r²SCAN+D3(BJ) gives Sr3Ba3B2P2O6 in P-6m2 a one-third of the trace of the high-frequency dielectric tensor of 4.571, a long-wavelength refractive index n_∞ averaged over polarisation directions of 2.138 and a double refraction (n_e − n_o) of -0.056.
DFT-HSE06 predicts that Au5Ti in P-62m (remark: doubtful: the average over energy may be far from the value at the Fermi level itself, and can even change the other way) has an average DOS within approximately ±0.2 eV of the Fermi level of 0.549 states/eV per atom.
LDA+U predicts that RhAuO2 in P63/mmc has a calculated E_gap of 0.30 eV.
PBEsol+D3 predicts that β-anhydrous oxalic acid has a calculated smallest direct gap of 3.426 eV.
DFT (LDA) predicts that InAl2GaSb4 in I-4 has a Vickers hardness predicted by an empirical model of 4.416 GPa, a longitudinal acoustic velocity (polycrystalline average) of 4.291 km/s, a v_t (polycrystal) of 2.401 km/s and an elastic Debye temperature θ_D of 257.0 K.
DFT-PBEsol predicts that TaHf3N in Pm-3m has an average DOS within approximately ±0.2 eV of the Fermi level of 0.565 states/eV per atom, a G_Hill of 103.9 GPa, an E_VRH of 261.5 GPa, an elastic modulus C11 of 297.3 GPa, an elastic modulus C12 of 122.9 GPa and an elastic modulus C44 of 116.7 GPa.
DFT-HSE06 predicts that silver(I) hexafluoroantimonate in R-3 (at 12 GPa) has a minimum optical phonon frequency ω_min at the Γ point (imaginary modes negative) of 75.33 cm-1.
DFT-PBEsol gives Rb2YScSe2S2 in P2/m an ε(0) of 14.3.
M06-2X gives AlB2N3 in P3m1 a calculated E_gap of 7.27 eV.
DFT-HSE06 gives NbZn2Ga in P4/mmm (-1.5% uniaxial strain along [100]) (remark: without LO-TO splitting) an ω_max(Γ) of 255 cm-1.
DFT-HSE06 gives Al3InP4 in Amm2 (at 1.5 GPa) a calculated E_gap of 2.04 eV.
DFT-PBEsol gives Sc6BCSn2 in Fm-3m an average DOS within approximately ±0.4 eV of the Fermi level of 0.360 states/eV per atom, a G_Hill of 80.99 GPa, an E_VRH of 190.9 GPa, a maximum phonon frequency at Γ (simulation cell) of 558.3 cm-1, an excess enthalpy over a mechanical mixture of Pm-3m Sc3BSn and Pm-3m Sc3CSn of -6.756 meV/atom and a ν_VRH of 0.179.
DFT-PBEsol gives Cd3MgF8 in Immm a calculated E_gap of 3.35 eV.
DD-RSH-CAM predicts that dilithium peroxide in P42/mnm has a calculated E_gap of 9.02 eV. In the lab, LiO (P63/mmc) shows an optical gap of 3.0 eV (powder, 295 K, UV/Vis diffuse reflectance).
EAM (force field) gives Ti6PdPt in Pm-3 (+2.25% biaxial strain in the (110) plane) (remark: without LO-TO splitting) an ω_max(Γ) of 411 cm-1.
rSCAN gives Cu2W in P6/mmm an average DOS within approximately ±0.2 eV of the Fermi level of 0.890 states/eV per atom and a mean Fermi speed of 2.859 10⁵ m/s.